- orthorhombic Ga3Al2P3Sb2 (Imm2, #44): DFT-PBEsol computed direct band gap 0.317 eV
- antifluorite Mg2Ge (Fm-3m, #225), Lu substitutional on Mg, 1 in 32: DFT-r2SCAN unit-cell edge length a 6.382 Å, mean dopant-site bond length (CN = 4) 2.771 Å, volume change per atom 0.731 %
- Heusler TiCo2Al (Fm-3m): DFT-HSE06 (remark: doubtful) density of states N(E) averaged over approximately EF ± 0.4 eV 0.244 states/eV per atom, spin polarization near the Fermi level 69.86 %, largest single-site spin moment (m_max) 1.087 μ_B; vs experiment: ordered moment = 0.35 μB (for Co)
- orthorhombic WMoSeTe3 (Pmm2, #25), Sb substitutional on Te (site 1 of 3), 1 in 12: DFT-HSE06 computed widest band gap in the vicinity of the Fermi level 0.779 eV, computed E_gap (HOMO-LUMO) 0.000 eV
- Pt2ZnGa2, slab cut parallel to the (100) plane, about 14 Å thick (on the ordered crystal's own axes): DFT (LDA) density of states N(E) averaged over approximately EF ± 0.2 eV 0.363 states/eV per atom
- CdZn2Se3 (P21/m), sheet, 2 layers: r2SCAN+D4 cleaving energy 0.30 J/m2
- (110)-oriented tetragonal In2GaTe3 surface (I4/mmm, #139), 12.1 Å film: DFT-PBEsol surface energy per unit area 0.22 J/m2
- trigonal HfTa5N6 (P-3m1, #164), B substitutional on N (site 3 of 3), 1 in 24: HISS density of states N(E) averaged over approximately EF ± 0.4 eV 0.225 states/eV per atom
- Cu7Al6 (R-3m): DFT-r2SCAN average volume per atom 13.2 A^3/atom
- tetragonal Ir3Ge (I4/mcm, #140): DFT-PBEsol c33 499.6 GPa, c44 112.6 GPa, Hill-averaged Poisson ratio 0.324, polycrystalline P-wave velocity 5.006 km/s, transverse sound velocity vt of the polycrystalline aggregate 2.555 km/s, elastic Debye temperature θD 352.6 K
- orthorhombic Sc3P (Pnma, #62): DFT-PBEsol density of states N(E) averaged over approximately EF ± 0.4 eV 1.093 states/eV per atom
- rhombohedral ordered GaP0.625Sb0.375 (R3, #146): DFT-HSE06 computed widest band gap in the vicinity of the Fermi level 0.243 eV, computed E_gap (HOMO-LUMO) 0.243 eV